First-principles data

In3P2Sb (I-4m2), under 1 GPa by PET-OMAD-S (machine-learned potential) -> atomic volume 28 Å^3/atom
MgAl2Se4 (magnesium aluminum selenide) (R-3m) by rev-vdW-DF2 -> atomic volume 24 Å^3/atom
SrIrCd2 intermetallic (Cm) by MACE-MPA-0 (machine-learned potential) -> atomic volume 26 Å^3/atom
Ru3As7P5 (P1) by DFT-PBEsol -> atomic volume 17 Å^3/atom
Mg2Ga (P4/nmm) by LAK -> atomic volume 21 Å^3/atom; vs measured: Mg2Ga (P-62c): volume = 20.15 Å³/atom (diffraction)
NiCoO2 (nickel cobalt oxide) (R-3m) by DFT-r2SCAN -> atomic volume 9 Å^3/atom
SrAg2GaGe (strontium silver gallium germanide) (I4mm) by r²SCAN-L -> atomic volume 22 Å^3/atom
Ge2Sn3 (R3m) by DFT (LDA) -> atomic volume 28 Å^3/atom
ScInN2 (scandium indium nitride) (R-3m), under 2 GPa by PET-MAD-S 1.6 (machine-learned potential) -> atomic volume 12 Å^3/atom
ZnNaSH (R-3m) by r²SCAN+D3(BJ)-ATM+SOC -> atomic volume 16 Å^3/atom
beryllium peroxide (Pa-3), ε_biax = -1% in the (001) plane by r²SCAN+D3(BJ)-ATM -> atomic volume 6 Å^3/atom
SnGeS4 (Cmmm) by DFT-r2SCAN -> atomic volume 22 Å^3/atom
yttrium diboride (Cmcm) by r²SCAN+SOC -> atomic volume 14 Å^3/atom; vs measured: YB2 (P6/mmm): volume = 11.98 Å³/atom (diffraction)
CdY2Ag intermetallic (P4/mmm) by DFT-PBEsol -> atomic volume 24 Å^3/atom
D022 Ni3Ta, ε_biax = -3.6% in the (001) plane by DFT-PBEsol -> atomic volume 11 Å^3/atom; vs measured: unstrained Ni3Ta (I4/mmm): volume = 12.26 Å³/atom (diffraction)
CsKAuP (cesium potassium gold phosphide) (P2_1/m), under 4 GPa by PET-OMAD-S (machine-learned potential) -> atomic volume 26 Å^3/atom
vacancy-ordered double perovskite cesium hexachlorotellurate by DFT (LDA) -> atomic volume 28 Å^3/atom; vs measured: volume = 31.65 Å³/atom (diffraction)
BaCu2Si (barium copper silicide) (P6_3/mmc) by r²SCAN+SOC -> atomic volume 21 Å^3/atom
tetragonal perovskite potassium niobium oxide by DFT-PBEsol -> atomic volume 13 Å^3/atom; vs measured: volume = 12.98 Å³/atom (diffraction)
CSi5 (P3m1) by DFT (LDA) -> atomic volume 16 Å^3/atom
TaAl intermetallic (P4/nmm) by WC -> atomic volume 17 Å^3/atom
Zn2OS (I-42d) by MACE-MPA-0 (machine-learned potential) -> atomic volume 16 Å^3/atom
La2Zn2AsSbO2 (P4mm), +0.8% biaxial strain in the (001) plane by GAM -> atomic volume 22 Å^3/atom
Ba2AuSb (barium gold antimonide) (R-3m) by PBEsol+D3 -> atomic volume 33 Å^3/atom